Calculated properties

PET-OMAD-S+D3(BJ) (machine-learned potential) run on Ga2TeSe2 (Cm) finished: volume per atom = 24.6 Å³/atom [experimental value: Ga2TeSe2 (I41md): volume = 28.26 Å³/atom (diffraction)]